* 2H-zinc(II) sulfide: PBEsol (remark: without LO-TO splitting) highest-frequency Γ mode without LO–TO splitting 337 cm-1; vs measured: ZnS (F-43m): highest zone-centre phonon = 278 cm⁻¹ (at 16 K, by Raman scattering)